| Crystal | Symmetry | Case | Method | Remark | Result | lab value |
|---|---|---|---|---|---|---|
| Ga3Al3P2Sb4 | P3m1, #156 | +0.75% strain applied along the [11-20] axis | DFT-r2SCAN | - | unit cell dimension a 4.177 Å; c 20.70 Å; theoretical density 4.432 g cm⁻³; nearest-neighbor distance averaged over all atoms 2.514 Å; shortest Al nearest-neighbour distance 2.385 Å; longest Al–X distance (X = first-shell neighbor) 2.677 Å | - |
| BaSe | R3m, #160 | - | AM05 | - | volume per atom 35.6 Å³/atom | BaSe (Fm-3m): volume 35.94 Å³/atom (diffraction) |
| ordered Sn0.9Si0.1 | R3m, #160 | biaxially strained by +2% in the (0001) plane | DFT-PBEsol | - | volume per atom 34.2 Å³/atom | - |
| SrAg2P2 | I4/mmm, #139 | - | DFT (LDA) | - | volume per atom 18.8 Å³/atom | - |
| TiWGe4 | F222 | - | DFT-HSE06 | - | volume per atom 15.4 Å³/atom | - |
| Sc2ZnGeN4 | I-4, #82 | - | DFT-r2SCAN | - | me* 1.27 m_0 | - |
| MgSrCu2 | P63/mmc, #194 | - | DFT-PBEsol | - | ρ(300 K) 10.6 μΩ cm | - |
| ordered GaSb0.2As0.8 | I-4m2, #119 | - | r²SCAN+D4+SOC | - | volume per atom 23.6 Å³/atom | - |
| Ru2AlSi | Fm-3m, #225 | +1% strain applied along the [110] axis | DFT-HSE06 | - | calculated band gap 0.00 eV | - |
| In7AlSb8 | F-43m | - | GW (G₀W₀@r²SCAN) | - | calculated lowest direct bandgap 0.555 eV | - |
| TiMoN | P4/nmm, #129 | - | PET-OMAD-S (machine-learned potential) | without LO-TO splitting | highest Γ-point phonon frequency 645 1/cm | - |
| CdPSeS2 | C2/m, #12 | - | r²SCAN+D4 | - | reciprocal of the direction-averaged inverse hole effective mass 0.826 m_0 | - |